Computed values

HSE gives magnesium zirconate (R3c, no. 161) a magnetic moment per atom of 0.0 μB per atom.
r²SCAN predicts that Ba3Cr2MoO9 (P63/mmc) has a magnetic moment per atom of 0.0 μB per atom.
r²SCAN predicts that AgTi3Se6 (R-3) has a magnetic moment per atom of 0.0 μB per atom.
r²SCAN gives ErMg5Rh6 (Cmmm) (remark: 4f moments left out) a magnetic moment per atom of 0.0 μB per atom.
When Ge1 Pr1 Sc1 (I4/mmm) is measured, the saturation moment per atom is 0.7833 μB (polycrystal, 2 K, magnetization). r²SCAN predicts that Ge1 Pr1 Sc1 (I4/mmm, no. 139) (remark: 4f moments left out) has a magnetic moment per atom of 0.3 μB per atom.
r2SCAN+rVV10 gives InSCl (Pmmn) a magnetic moment per atom of 0.0 μB per atom.
r2SCAN+rVV10 predicts that FeB-type HfSi (Pnma) has a magnetic moment per atom of 0.0 μB per atom.
r2SCAN+U predicts that F1 O4 V2 (Cc, no. 9) has a magnetic moment per atom of 0.0 μB per atom.
r2SCAN+rVV10 gives Cu2 Ge1 S1 Te2 (Cc, no. 9) a magnetic moment per atom of 0.0 μB per atom.
r2SCAN+rVV10 gives In1 S3 Sm1 (Pnma, no. 62) (remark: 4f moments left out) a magnetic moment per atom of 0.0 μB per atom.
r2SCAN+U predicts that In2 O5 V1 (Pna2_1, no. 33) (remark: the magnetic order is undecided) has a magnetic moment per atom of 0.1 μB per atom.
r2SCAN+rVV10 gives RbVO3 (Pbcm) a magnetic moment per atom of 0.0 μB per atom.
HSE predicts that SrCuScTe3 (Cmcm) has a magnetic moment per atom of 0.0 μB per atom.
r2SCAN+rVV10 gives Cl4 Mn1 Tl2 (P2_1/m, no. 11) a magnetic moment per atom of 0.0 μB per atom.
r²SCAN predicts that Ag3AuTe2 (I4132) has a magnetic moment per atom of 0.0 μB per atom.
r2SCAN+U predicts that Ca1 Fe1 La1 O6 Sb1 (P2_1, no. 4) has a magnetic moment per atom of 0.0 μB per atom.